First-principles data

We ran r2SCAN meta-GGA on Y₂Ir₂In [#65] and found that its formation energy is -0.78 eV/atom. We ran r²SCAN+D4 on PtBr2 [C2/m] and found that its formation energy is -0.25 eV/atom. As measured, PtBr2 (phase not stated) has a formation enthalpy of -82 kJ/mol, or -0.283 eV/atom (298 K). We ran r2SCAN meta-GGA on neodymium oxysulfide [#164] and found that its formation energy is -3.39 eV/atom. Experiment gives Nd2O2S (P-3m1) a formation enthalpy of -1734 kJ/mol, or -3.594 eV/atom (powder, average of compiled experimental values). We ran DFT (PBE) on CrMoCl₆ [#43] and found that its formation energy is -1.03 eV/atom. We ran r2SCAN meta-GGA on copper(I) selenide [#63] and found that its formation energy is -0.08 eV/atom. Experiment gives Cu2Se (phase not stated) a formation enthalpy of -59.4 kJ/mol (298 K). When IrSBr₅ [#5] is calculated with r²SCAN+rVV10, the formation energy is -0.21 eV/atom. When Sr₃Tm₂O₆ [#146] is calculated with r2SCAN meta-GGA, the formation energy is -3.37 eV/atom. When Mg7Ag [P4/mmm] is calculated with r2SCAN meta-GGA, the formation energy is -0.04 eV/atom.